Computed values

r²SCAN run on Y2Ni6AlTl3 (C2/m), +1% biaxial strain in the (100) plane finished: longest distance from Tl to its first shell of neighbours = 2.878 Å, strain normal to the (100) plane = -1.239 %
SCAN+rVV10 run on Co₂WSi₃ (P-4m2) finished: formation energy = -0.3 eV per atom
GGA-PBEsol run on SrGe5Te6 (C2/m) (remark: doubtful) finished: hole mass (harmonic mean over directions) = 0.109 m_e
PET-OMat-S (machine-learned potential) run on AlB2-type zirconium boride (P6/mmm), uniaxially strained by -3% along [1-100] finished: volume = 10 Å³ per atom [expt.: unstrained ZrB2 (P6/mmm): volume 10.18 Å³/atom (diffraction)]
WC run on Mg₃TeSe₂ (Immm) finished: hole mass (harmonic mean over directions) = 0.463 m_e
PET-OMat-S (machine-learned potential) run on Cr₈Ir (I4/mmm) finished: elastic constant C44 = 90.03 GPa, Poisson's ratio (Hill average) = 0.303, longitudinal speed of sound in a polycrystal = 6.139 km/s, transverse speed of sound in a polycrystal = 3.265 km/s, elastic Debye temperature = 474.7 K
PBEsol+DMFT run on SrPdFeP₂ (F222) finished: largest lasting moment of a d shell in the paramagnet = 1.325 μB, largest instantaneous moment of a d shell = 2.089 μB, mass enhancement of the quasiparticles = 2.808
GGA-PBEsol run on BiGaCl₆ (R-3) finished: calculated smallest direct gap = 2.686 eV
GGA-PBEsol run on manganese germanium nitride (P6₃/mmc) finished: density of states within about 0.2 eV of the Fermi level = 0.470 states/eV per atom, spin polarisation near the Fermi level = 24.26 %, shear modulus (Hill average) = 102.8 GPa, Young's modulus (Hill average) = 258.4 GPa, elastic constant C11 = 261.6 GPa, elastic constant C12 = 78.68 GPa
r²SCAN run on HfZr₆N₇ (R-3m) finished: density of states within about 0.4 eV of the Fermi level = 0.323 states/eV per atom
GGA-PBEsol run on Na4Ga3Ge (Pmm2) finished: lattice constant a = 4.277 Å, lattice constant b = 4.530 Å, lattice constant c = 10.66 Å, density = 3.005 g/cm³, mean distance to the nearest neighbour = 2.789 Å
r²SCAN run on NiIn₅ (I4/mcm), (001) biaxial strain, ε = +0.75% finished: lattice constant a = 7.074 Å, lattice constant c = 10.75 Å, density = 7.812 g/cm³, mean distance to the nearest neighbour = 2.836 Å, shortest distance from Ni to its first shell of neighbours = 2.688 Å, longest distance from Ni to its first shell of neighbours = 2.910 Å
GGA-PBEsol run on Gd₂Mn₂O₇ (C2/m) finished: density = 5.618 g/cm³, mean distance to the nearest neighbour = 1.856 Å, lattice constant a = 7.148 Å, lattice constant b = 9.030 Å, lattice constant c = 5.013 Å, β of the conventional cell = 101.5 °
PET-OMAD-S (machine-learned potential) run on Sc₆YGaN₈ (C2) finished: formation energy = -1.8 eV per atom
HSE run on Na₂H₄ScO₄Cl (P4/nmm) finished: calculated band gap = 6.3 eV
HSE run on Lu3PdNi2 (P4/mmm), -2% biaxial strain in the (100) plane finished: volume = 18 Å³ per atom
r²SCAN run on Mg2LaTaO6 (R-3) (remark: doubtful) finished: hole mass (harmonic mean over directions) = 2.715 m_e
OFR2 run on VAu₃ (Pm-3m), at the lattice parameters of VRh₃ finished: density of states within about 0.2 eV of the Fermi level = 0.759 states/eV per atom, mean Fermi velocity = 2.783 10⁵ m/s, spin polarisation near the Fermi level = 27.01 %, largest spin moment on one atom = 2.503 μB
optB88-vdW run on Ta2Pt2Se5Te3 (P3m1) (remark: doubtful: it includes the strain energy of another functional's geometry) finished: formation energy = -0.4 eV per atom
MS1 run on Nb₃MoC₄ (I4/mmm) finished: volume = 11 Å³ per atom
OFR2 run on V2Pt6B (Fm-3m) finished: density of states within about 0.2 eV of the Fermi level = 0.859 states/eV per atom, spin polarisation near the Fermi level = 95.98 %, largest spin moment on one atom = 2.201 μB
GGA-PBEsol run on Cu2MgCl4 (Aem2) finished: mean electron effective mass = 0.35 electron masses
GGA-PBEsol run on silicon(IV) oxide (P6₃22), uniaxially strained by -0.8% along [0001] finished: mean electron effective mass = 0.57 electron masses [expt.: SiO2 (amorphous): electron mass 0.5 m_e (film, tunnelling effective mass, thermally grown thin oxide, Fowler-Nordheim tunnelling)]
r²SCAN run on HfRh₄Cu₂Si (P4/mmm) finished: elastic constant C33 = 264.8 GPa, elastic constant C44 = 115.1 GPa, Poisson's ratio (Hill average) = 0.343, longitudinal speed of sound in a polycrystal = 5.361 km/s, transverse speed of sound in a polycrystal = 2.623 km/s, elastic Debye temperature = 367.4 K
HSE run on In₄Ga₂N₃As₃ (P3m1), (0001) biaxial strain, ε = +0.75% finished: density of states within about 0.4 eV of the Fermi level = 0.084 states/eV per atom
r²SCAN run on CaH₂Te₂ (P-3m1) finished: mean electron effective mass = 0.52 electron masses
HSE run on Mo₈Cr (I4/mmm) finished: density of states within about 0.2 eV of the Fermi level = 0.440 states/eV per atom
GGA-PBEsol run on Ir₆Cu₃AlIn₂ (C2/m), at the lattice parameters of Ag₆Cu₃AlIn₂ finished: mean distance to the nearest neighbour = 2.698 Å, mean distance from the Ir site to its 12 nearest neighbours = 2.828 Å
GW (G₀W₀@PBEsol) run on Na3AsS4 (I-42m), on the lattice of Ag3AsS4 finished: calculated band gap = 4.4 eV
r²SCAN run on Mn₂CrSnS₆ (R3) finished: largest spin moment on one atom = 4.195 μB
AM05 run on lithium metatantalate (P4/mbm) finished: volume = 11 Å³ per atom [expt.: LiTaO3 (R3c): volume 10.56 Å³/atom (diffraction)]
GGA-PBEsol run on BaMgCdGa₂ (F222), at the lattice parameters of BaMgZnGa₂ finished: density of states within about 0.4 eV of the Fermi level = 0.444 states/eV per atom